Simulation summary

crystal; space group; system; experimental value; method; remark; result
GeSbO2I; I4mm; -; -; revTPSS; -; enthalpy of formation -1.03 eV/atom
bromellite (beryllia); -; +2% uniaxial deformation along [1-100]; "unstrained BeO (hexagonal, P63mc): refractive index 1.72 (at 589 nm); unstrained BeO (wurtzite, P63mc): electronic permittivity 2.95"; DFT-r2SCAN; -; "wavenumber of the lowest-lying optical phonon at the Brillouin zone centre (negative if imaginary) 338.8 1/cm; ε_∞ (isotropic average) 2.950; static refractive index n(0) averaged over directions 1.718"
Ge3Si6C; R3m; -; -; PET-OMAD-S (machine-learned potential); -; "elastic modulus C44 44.66 GPa; ν_VRH 0.271; Vickers hardness (empirical model) 7.351 GPa; longitudinal sound velocity v_l (polycrystalline) 6.607 km s⁻¹; speed of sound (shear waves, polycrystal) 3.704 km s⁻¹; Debye temperature Θ_D from the average sound velocity 462.8 K"
intermetallic NiZnGa; Pmmm, No. 47; -; -; PBEsol+DMFT; -; "maximum long-time d-shell magnetic moment in the paramagnetic phase 0.022 Bohr magnetons; largest instantaneous d-shell magnetic moment 0.941 Bohr magnetons; quasi-particle mass in units of the bare band mass 1.123"
Cd3PbSeS3; Cm, No. 8; -; -; SevenNet-0+D3(BJ) (machine-learned potential); -; "speed of sound (shear waves, polycrystal) 1.224 km s⁻¹; Debye temperature Θ_D from the average sound velocity 136.0 K"
Ti2VAl2; Amm2; -; -; DFT-PBEsol; -; "density of states within about 0.2 eV of the Fermi energy 0.909 states/eV per atom; orientationally averaged unscreened plasma frequency 3.194 eV; orientationally averaged ρλ figure of merit 13.19 10⁻¹⁶ Ω m²"
LaIBr2; Cmc21, No. 36; -; -; r2SCAN+D3(BJ); -; theoretical lowest direct bandgap 3.075 eV
titanite-type CaGe2O5; C2/c; +1% biaxial strain in the (001) plane; -; DFT-r2SCAN; -; "E_strain 1.869 meV atom⁻¹; average in-plane stress (tensile positive) 2.586 GPa"
zinc-blende gallium(III) nitride; -; -2% isotropic strain within the (110) plane; unstrained GaN (P63mc): volume 11.52 Å³/atom (diffraction); r2SCAN+D3(BJ); -; atomic volume 11.0 Å3/atom
intermetallic ZrPt2Ga; P63/mmc, No. 194; -; -; r2SCAN+SOC; -; density of states within about 0.2 eV of the Fermi energy 0.437 states/eV per atom
In3Al2N3As2; R3m; -; -; DFT-HSE06; doubtful; density of states within about 0.2 eV of the Fermi energy 0.062 states/eV per atom
Mo2Ge; I4/mmm; -; -; BEEF-vdW; -; "ρ_0λ within the basal plane 9.637 10⁻¹⁶ Ω m²; bulk resistivity × MFP, c direction 9.605 10⁻¹⁶ Ω m²"